formula & symmetry & case & functional & result & measured \\
\hline
TaYO4 & P2_1, #4 & +1% (010) biaxial strain, out-of-plane dimension fixed & HSE06@PBE & calculated band-gap energy 5.10 eV & unstrained TaYO4 (phase not stated): optical gap = 5.0 eV (luminescence excitation spectrum) \\
TiHfO4 & I-4m2, #119 & - & PBEsol & E_form -3.38 eV atom⁻¹ & TiHfO4 (orthorhombic alpha-PbO2 type, disordered, Pbcn): formation enthalpy = -2034 kJ/mol (powder, 298 K, oxide-melt solution calorimetry with tabulated oxide enthalpies) \\